When a (102)-oriented surface of Zn2CdMgSe4 in I-42m, tetragonal (Zn2CdMgSe4 termination above Zn2CdMgSe4, from the bulk band edges) is calculated with HSE06, the electron affinity χ is 3.94 eV.

When a (110)-oriented surface of FePrGe3 in I4mm, tetragonal (2 Ge termination above PrFeGe) is calculated with r2SCAN, the work function is 4.41 eV.

When a B dopant on a C site (B_{C}) in AlScCO in P63mc, hexagonal is calculated with DD-RSH-CAM, the (1+/0) charge transition level above the VBM is 0.46 eV, the (1+/0) charge transition level below the CBM is 2.03 eV, the (0/1-) charge transition level above the VBM is 1.03 eV and the (0/1-) charge transition level below the CBM is 1.46 eV.

We ran HSE06 on Si on N's site in AlN in Fm-3m (remark: further charges may be stable) and found that its (3+/1+) charge transition level above the VBM is 1.50 eV, its (3+/1+) charge transition level below the CBM is 4.55 eV, its (1+/0) charge transition level above the VBM is 1.87 eV, its (1+/0) charge transition level below the CBM is 4.18 eV, its (0/1-) charge transition level above the VBM is 2.25 eV and its (0/1-) charge transition level below the CBM is 3.81 eV. As measured, AlN (P63mc) has a defect level below the conduction band of 250 meV (for Si, donor, activation energy).

We ran r2SCAN on the (100) surface of GdAg2In in Fm-3m (ending in 2 Ag over GdIn) and found that its work function is 4.08 eV.

We ran r2SCAN on a (110)-oriented surface of rock-salt HgSe in Fm-3m, cubic (a half layer of HgSe termination above HgSe) and found that its surface energy is 0.32 J/m2.

We ran HSE06 on interstitial Ag in Ag2GeO3 in P212121 and found that its (1+/0) charge transition level above the VBM is 1.23 eV and its (1+/0) charge transition level below the CBM is 0.09 eV.

We ran r2SCAN on a random mixed crystal of Hf2Si0.75Ga0.25 in I4/mcm, tetragonal and found that its mixing energy is -1.8 meV per atom, its interaction parameter Ω is -0.028 eV per shared site, its ρ is 11.65 g cm⁻³ and its (V − V_Vegard)/V_Vegard is 0.0 %.

When a (101)-oriented surface of AuRuSc2 in P4/mmm, tetragonal (a half layer of Ru termination above Sc) is calculated with r2SCAN, the mean of the two principal surface stresses (tension positive) is 0.3 N/m.

We ran r2SCAN+rVV10 on a (100)-oriented surface of PbCl2-type EuCl2 (Cl termination above Cl and 2 Eu, from the bulk band edges) and found that its electron affinity χ is 2.69 eV.

When Ag2SiO3 in P212121, orthorhombic is calculated with r2SCAN, the cell volume per atom is 13.4 A^3/atom. Measurements on it find a volume of 13.35 Å³/atom (diffraction).

We ran r2SCAN+rVV10 with HSE06 band edges on a S-on-Se antisite (S_{Se}) in Cd3SeS2 in Fdd2, orthorhombic (optimal growth conditions for forming the defect) and found that its formation energy in the +2 charge state with the Fermi level at the valence band maximum is 0.96 eV and its formation energy in the 0 charge state with the Fermi level at the valence band maximum is -0.02 eV.

We ran r2SCAN on a (111)-oriented surface of HoS in Fm-3m, cubic (a half layer of S termination above Ho) and found that its work function is 4.44 eV.

We ran r2SCAN on a (010)-oriented surface of Al4Pt3La2Si2 in Cmmm, orthorhombic (a half layer of La termination above Si and, on the other side, a half layer of La termination above Pt) and found that its average surface energy of the two slab faces is 1.55 J/m2 and its mean direction-averaged surface stress (tensile positive) is 1.0 N/m.

We ran r2SCAN with HSE06 band edges on a Na vacancy (V_{Na}) in moskvinite-(Y) (YNa2KSi6O15) (remark: further charges may be stable) and found that its zero-phonon energy for electron capture at a centre of charge 0 is 4.83 eV, its Franck–Condon relaxation energy on electron trapping by the 0 charge state is 1.53 eV, its mean phonon energy ħω for electron capture at q = 0 is 81 meV, its lower bound to the Huang-Rhys S factor for electron capture at a centre in charge state 0 is 18.8, its classical electron capture barrier for charge state 0 is 1.78 eV and its photoluminescence peak energy for radiative recombination of a conduction-band electron with the defect in charge state 0 is 3.30 eV.

When the (011) surface of K2CdSb(SH)S3 in P-1 (ending in SH over K) is calculated with r2SCAN+rVV10, the surface energy is 0.32 J/m2.

We ran r2SCAN+U on A-site-ordered perovskite BaLaCo2O6 in P4/mmm and found that its formation enthalpy is -2.18 eV atom⁻¹.

We ran HSE06 on Si on In's site in bixbyite In2O3 in Ia-3 and found that its magnetic moment (q = +1) is 0 μB.

When a Si dopant on a Ga site (Si_{Ga}) in AlGa7As8 in F-43m, cubic (position 4a, x/a = 0, y/b = 0, z/c = 0) is calculated with HSE06 (remark: further charges may be stable), the (1+/0) charge transition level above the VBM is 1.46 eV and the (1+/0) charge transition level below the CBM is 0.00 eV.

When the (001) surface of Sr2HfGeO6 in P4/mmm (ending in HfO2 over SrO, from the bulk band edges) is calculated with HSE06, the electron affinity χ is 2.04 eV.

We ran r2SCAN with HSE06 band edges on the H interstitial (H_{i}) in Sr2NF in Fd-3m, cubic and found that its (1+/1-) charge transition level above the VBM is 1.44 eV and its (1+/1-) charge transition level below the CBM is 1.01 eV.

When a Ga-on-N antisite (Ga_{N}) in Ga2Ca3N4 in C2/c, monoclinic (Wyckoff position 8f (0.12, 0.33, 0.02)) is calculated with HSE06 (remark: further charges may be stable), the (4+/1+) charge transition level above the VBM is 0.83 eV, the (4+/1+) charge transition level below the CBM is 2.35 eV, the (1+/0) charge transition level above the VBM is 1.27 eV, the (1+/0) charge transition level below the CBM is 1.91 eV, the (0/1-) charge transition level above the VBM is 1.78 eV and the (0/1-) charge transition level below the CBM is 1.40 eV.

When interstitial B (B_{i}) diffusion in InP (zinc-blende, +1 charge state) is calculated with CCSD(T) embedded in RPA+ (remark: The region's orbitals weren't clearly set apart from the rest in both structures, so the two regions may not be alike; The program warned of embedding_orbital_count_uncertain), the E_mig for diffusion in three dimensions is 0.83 eV.

When the Pt self-interstitial (Pt_{i}) in PtS in P42/m, tetragonal is calculated with r2SCAN with HSE06 band edges (remark: further charges may be stable), the (2+/1+) charge transition level above the VBM is 0.47 eV, the (2+/1+) charge transition level below the CBM is 0.79 eV, the (1+/0) charge transition level above the VBM is 1.02 eV and the (1+/0) charge transition level below the CBM is 0.23 eV.

When a Se vacancy (V_{Se}) in CdAg2SiTe2Se2 in C2, monoclinic is calculated with HSE06 (remark: further charges may be stable), the (2+/0) charge transition level above the VBM is 0.10 eV, the (2+/0) charge transition level below the CBM is 1.23 eV, the (0/1-) charge transition level above the VBM is 1.19 eV and the (0/1-) charge transition level below the CBM is 0.14 eV.

When interstitial Ru (Ru_{i}) diffusion in ZnS (zinc-blende, neutral, unpaired electrons: 2) is calculated with RPA+ on HSE06's orbitals (remark: this method missed its lab check), the E_mig for diffusion in three dimensions is 0.72 eV.

We ran r2SCAN on a self-trapped electron polaron in WSrBa2O6 in C2/m, monoclinic and found that its EST is 0.21 eV, its trap level below the conduction band edge is 1.14 eV and its lattice distortion energy is 0.93 eV.

When an Al dopant on a Si site (Al_{Si}) in 6H-SiC in P63mc, hexagonal (position 2a, x/a = 0, y/b = 0, z/c = 0) is calculated with DD-RSH-CAM (remark: further charges may be stable), the zero-phonon energy for electron capture at a centre of charge 0 is 2.46 eV, the Franck–Condon relaxation energy on electron trapping by the 0 charge state is 0.33 eV, the mean phonon energy ħω for electron capture at q = 0 is 87 meV, the lower bound to the Huang-Rhys S factor for electron capture at a centre in charge state 0 is 3.8, the classical electron capture barrier for charge state 0 is 3.38 eV and the photoluminescence peak energy for radiative recombination of a conduction-band electron with the defect in charge state 0 is 2.12 eV.

When a F dopant on an O site (F_{O}) in huntite (CaMg3C4O12) (Wyckoff 9e, x = 0.86, y = 0, z = 0.5) is calculated with r2SCAN with HSE06 band edges, the full width at half maximum of the emission band at room temperature for hole capture at charge 0 is 1.12 eV.

When a (10-11)-oriented surface of Nb3Bi2S6 in P63/mcm, hexagonal (S (out of BiS2) termination above Nb, a half layer of S, BiS (out of BiS2) and Nb) is calculated with r2SCAN, the mean of the two principal surface stresses (tension positive) is 0.9 N/m.

When HoSI in Pmmn is calculated with HSE06 (remark: 4f levels left out), the calculated monolayer energy gap is 3.68 eV.

We ran r2SCAN+rVV10 with HSE06 band edges on Hg vacancy in Mg3HgTe4 in P-43m and found that its (1-/2-) charge transition level above the VBM is 1.11 eV and its (1-/2-) charge transition level below the CBM is 0.87 eV.